DFT results

## ScCoC2, (100)-oriented film, thickness of about 12 Å, with substitution of the outermost Co by Ir
GGA-PBEsol results
work function: 4.43 eV

## CsSnGaF6 (space group P1), neutral F vacancy (site 2 of 6), calculated in a cell of 27 atoms
GGA-PBEsol results
mean outward shift of the defect site's first shell of neighbours: -0.141 Å
largest shift of a host atom: 0.278 Å

## CuAg3Sn2S4Se2 (space group P1)
PBE0 results
theoretical band gap: 1.47 eV

## PbPdO2 (space group Imma), neutral O vacancy, 32-atom supercell, referenced to the pure elements
r²SCAN results
formation energy: 2.94 eV

## NbW3Mo8 (010) surface (space group Cmmm), t_film = 9.4 Å
HSE results
remark: doubtful: it includes the strain energy of another functional's geometry
surface energy: 3.83 J/m²

## BaMoSbO6 (space group P312)
PBEsol+DMFT results
largest lasting moment of a d shell in the paramagnet: 0.684 μB
largest instantaneous moment of a d shell: 1.622 μB

## BaPbSr2Hf2S8 (space group Amm2)
HSE results
volume: 26.3 Å³ per atom

## Li6TaNbO8 (space group Pm)
SevenNet-l3i5 (machine-learned potential) results
formation energy: -2.43 eV per atom

## CrZrTaC3 (space group Imm2)
GGA-PBEsol results
volume: 10.8 Å³ per atom

## Ta4AlC3 (space group P63/mmc), Na incorporated on the Ta sublattice (3-fold site), 3.12% Na-doped
HSE results
density of states within about 0.4 eV of the Fermi level: 0.217 states/eV per atom

## Pd2Cu3 (space group C2/m), neutral O interstitial, calculated in a cell of 30 atoms
WC results
density of states within about 0.4 eV of the Fermi level: 0.462 states/eV per atom

## Pd3Au2AgSn6 (space group C2/m), (100) surface, 6.6 Å film
GGA-PBEsol results
work function: 4.56 eV

## V4WRu, (110) film, about 8 Å thick, with Os for the outermost Ru
HSE12 results
work function: 4.95 eV

## Cd2Ga8Sb8TeS (space group Pm)
HSE results
theoretical band gap: 0.73 eV

## Ti2NbZn (space group P4/mmm), neutral Nb vacancy, calculated in a cell of 32 atoms
GGA-PBEsol results
density of states within about 0.4 eV of the Fermi level: 1.102 states/eV per atom

## In2BP3 (space group I-4m2)
r²SCAN results
lattice constant a: 3.769 Å
lattice constant c: 17.23 Å

## Ti4Ni5Ag3Al4 (space group P-43m)
r²SCAN results
density: 6.804 g/cm³
mean distance to the nearest neighbour: 2.566 Å
lattice constant a: 6.070 Å
mean distance from Ag to its 8 nearest neighbours: 2.663 Å
mean distance from Ni to its 8 nearest neighbours: 2.611 Å

## Zr3TiIn3Se8 (space group R-3m), neutral Zr vacancy, 30-atom supercell, referenced to the pure elements
DFT-LDA results
remark: doubtful: it includes the strain energy of another functional's geometry
formation energy: 2.50 eV

## KNaMnH6 (space group F-43m)
vdW-DF-cx+SOC results
remark: doubtful: it includes the strain energy of another functional's geometry
energy of mixing from K2MnH6 and Na2MnH6 in the Fm-3m structure: 15.52 meV/atom

## Cu2HgSnS2Te2 (space group Fmm2), Zn incorporated on the Hg sublattice, 1 of 4 replaced
AM05 results
remark: doubtful: it includes the strain energy of another functional's geometry
substitution energy: -0.36 eV

## V2AgO6 (110) surface (space group P-1), t_film = 9.9 Å
PBEsol+U results
net magnetic moment: 0.11 μB per atom

## Cu2SiTe4 (space group P-42m), Pd incorporated on the Cu sublattice, 1 of 8 replaced
r²SCAN results
density of states within about 0.4 eV of the Fermi level: 0.639 states/eV per atom

## TiO2-II (space group Pbcn), As incorporated on the Ti sublattice, 1 of 8 replaced
HSE results
theoretical widest gap near the Fermi level: 3.344 eV
theoretical gap between filled and empty levels: 0.000 eV
expt.: TiO2 (Pbcn): optical gap 3.18 eV (nanostructure, roughly, taken as an indirect gap, at an unstated temperature, by EELS and diffuse reflectance, on a nanocrystalline powder)

## Y2Pd5Si2 (space group P4/mmm), Bi incorporated on the Si sublattice, 1 of 8 replaced
r²SCAN results
density of states within about 0.4 eV of the Fermi level: 0.321 states/eV per atom